Computed values

| Formula | Space group | System | Method | Remark | ΔH_f [eV atom⁻¹] | measured |
|---|---|---|---|---|---|---|
| CsSnI2Br | No. 74 | ordered C2/m structure | DFT (r2SCAN) | - | -1.28 | - |
| SnGe3Se2Te2 | C2/m | - | DFT (PBE) | - | -0.19 | - |
| Hf6C5 | No. 12 | - | PET-OMat-S (machine-learned potential) | - | -0.98 | - |
| monoclinic calcium carbide-III | - | - | DFT (r2SCAN) | - | -0.22 | CaC2 (C11, I4/mmm): formation enthalpy -59.8 kJ/mol (298 K) |
| LuPb2AsSe6 | P4/mmm | - | DFT (PBE) | - | -0.32 | - |
| K2TaBiO6 | No. 123 | - | DFT (PBE) | - | -1.86 | - |
| CdRuPBi | No. 160 | - | SevenNet-0 (machine-learned potential) | doubtful: it relaxed to a cell whose proportions differ from the given one's by over 8% | -0.05 | - |
| HfZrVN3 | No. 156 | - | r²SCAN+rVV10 | doubtful: it includes the strain energy of another functional's geometry | -1.76 | - |
| 4H-zinc sulphide | No. 186 | - | DFT (PBE) | doubtful: it includes the strain energy of another functional's geometry | -0.79 | ZnS (sphalerite, F-43m): formation enthalpy -206 kJ/mol (298 K) |
| ordered Cd0.5Zn0.5S | No. 216 | - | DFT (PBE) | - | -0.71 | - |
| NiPO3 | No. 160 | - | AM05 | - | -0.94 | - |
| GeSiBi2Cl2 | Pmm2 | - | r²SCAN+D3(BJ) | - | 0.03 | - |
| Mg2Cd2SeTe3 | No. 160 | - | DFT (PBE) | - | -0.71 | - |
| VPtSSe3 | No. 156 | - | PBE+D3(BJ) | - | -0.50 | - |
| ordered Cd0.5Hg0.5S | No. 216 | - | DFT (PBE) | doubtful: it includes the strain energy of another functional's geometry | -0.37 | - |
| Zn2HfZrO6 | No. 123 | - | DFT (PBE) | - | -1.91 | - |
| Mg2SnGeO4 | No. 8 | - | DFT-LDA | - | -1.91 | - |
| SnMoS4 | No. 74 | - | WC | - | -0.53 | - |
| Sn2Ge3Pb7 | No. 156 | - | AM05 | doubtful: it includes the strain energy of another functional's geometry | 0.28 | - |
| γ-TiCu | No. 129 | - | PET-OMat-S (machine-learned potential) | - | -0.15 | formation enthalpy -22.2 kJ/mol, or -0.115 eV/atom (powder, calorimetry) |
| Au3Cu3Sn2 | No. 166 | - | DFT (PBE) | - | 0.03 | - |
| Sn3CO8 | No. 156 | - | DFT (r2SCAN) | doubtful: it includes the strain energy of another functional's geometry | -1.07 | - |
| FeS (iron(II) sulfide) | No. 62 | - | DFT (PBE) | - | -0.28 | FeS (troilite, P-62c): formation enthalpy -100 kJ/mol (298.15 K) |
| Ca2LaNbO6 | No. 123 | - | DFT (PBE) | - | -2.56 | - |